GFN1-xTB (tight binding) gives rhombohedral ordered Ge0.25Si0.75 (R3m, no. 160) (remark: without LO-TO splitting) a highest-frequency Γ mode without LO–TO splitting of 442 cm^-1. Measurements on Ge0.25Si0.75 (diamond-type random alloy, Fd-3m) find a highest zone-centre phonon of 502 cm⁻¹ (film, 300 K, Raman scattering).